Calculations on tetragonal RuGa2 (P4/mmm) with DFT (PBEsol) yield a θD from elastic constants of 312.2 K. Measurements on RuGa2 (orthorhombic TiSi2 type, Fddd) find a Debye temperature of 450 K (ceramic, from elastic constants, ultrasonic pulse echo).

With DFT-LDA, we obtain for L10 CoPd a volume of 12.3 A^3/atom.

Calculations on trigonal Tl2Bi2Se5 (P-3m1) with HSE06 hybrid DFT (remark: doubtful: it includes the strain energy of another functional's geometry) yield an E_form of -0.31 eV atom⁻¹.

With DFT (PBEsol), we obtain for Sc6Sn2C (P-3m1) a volume of 20.0 A^3/atom.

With DFT (PBEsol), we obtain for trigonal Fe3Co2 (P-3m1) (biaxially strained by -4.5% in the (0001) plane) (remark: doubtful) a strain energy per atom of 54.36 meV/atom.

With HSE06+D3(BJ), we obtain for tetragonal SmS2 (P4/nmm) a density of states within about 0.2 eV of the Fermi energy of 0.569 states/eV per atom and a maximum atom-resolved spin moment of 5.086 Bohr magnetons.

Calculations on rhombohedral V2Se3SH2 (R3m) with DD-RSH-CAM yield a calculated Eg of 1.55 eV.

Calculations on La5V2O12 (C2/m) (spins alternating (110) planes) with HSE06 hybrid DFT yield a maximum atom-resolved spin moment of 0.749 Bohr magnetons.

Calculations on NbFe3 (Pm-3m) with r2SCAN meta-GGA (remark: doubtful) yield a volume of 12.9 A^3/atom.

Calculations on hexagonal LiSe (P63/mmc) with PBEsol+D3(BJ) yield a volume of 17.8 A^3/atom.

Calculations on orthorhombic MgCd3S3Se (Pmmm) (biaxially strained by +1.5% in the (100) plane) with optB88-vdW yield a density of states within about 0.2 eV of the Fermi energy of 0.078 states/eV per atom, a strain energy per atom of 3.677 meV/atom and a mean biaxial stress (tension positive) of 1.826 GPa.

With EAM (force field), we obtain for C14 Laves phase TaCo2 (biaxially strained by +1.2% in the (10-10) plane) a volume of 13.2 A^3/atom. In experiments on unstrained TaCo2 (Fd-3m), the volume is 12.59 Å³/atom (diffraction).

Calculations on tetragonal Nb3C2 (P4/mbm) with HSE06 hybrid DFT yield an E_form of -0.30 eV atom⁻¹.

With DFT-LDA, we obtain for rhombohedral SrPb2Sb2 (R-3m) a volume of 32.8 A^3/atom.

Calculations on orthorhombic Al2TaNbO8 (Pnc2) (under 12 GPa pressure) with r2SCAN meta-GGA yield a cell length a of 4.694 Å, a b of 4.413 Å, a cell length c of 11.13 Å, a crystallographic density Dx of 6.564 g/cm³ and a mean nearest-neighbor separation of 1.857 Å.

With HSE12s, we obtain for triclinic MnTiF6 (P-1) (biaxially strained by -2% in the (010) plane) (remark: doubtful) an electron effective mass of 6.24 m₀.

Calculations on monoclinic Sn3Si3N8 (C2) (ε_[001] = +1.5%, uniaxial) with GW (G0W0@r2SCAN) yield a calculated Eg of 2.87 eV.

Calculations on tetragonal Hf5Mn4Fe (P4/mmm) with DFT-LDA yield a magnetic moment of 0.00 μB per atom.

With HSE06 hybrid DFT, we obtain for tetragonal GdSc2ZnN (P4/mmm) (under 10 GPa pressure) a density of states within about 0.2 eV of the Fermi energy of 0.430 states/eV per atom, a degree of spin polarisation around EF of -29.42 % and a maximum atom-resolved spin moment of 7.019 Bohr magnetons.

With LAK, we obtain for rhombohedral Ag2MnSO6 (R3) an electron effective mass of 0.65 m₀.

With DFT (PBEsol), we obtain for monoclinic IrTaO4 (P2/c) a S-wave velocity of the polycrystalline material of 2.616 km/s and a θD from elastic constants of 394.3 K.

Calculations on CsRb2MnO4 (I-42m) (at 1.5 GPa) with r2SCAN meta-GGA yield a maximum atom-resolved spin moment of 1.557 Bohr magnetons.

With DFT (PBEsol), we obtain for tetragonal BaSrMg2Si2 (P4mm) (ε_[100] = -3.6%, uniaxial) a volume of 25.8 A^3/atom.

With r2SCAN+D3(BJ), we obtain for PdO2F5 (P1) (+1.2% uniaxial strain along [001]) a density of states within about 0.2 eV of the Fermi energy of 0.691 states/eV per atom, a strain energy per atom of 0.181 meV/atom and an axial stress under uniaxial loading (tensile positive) of 0.363 GPa.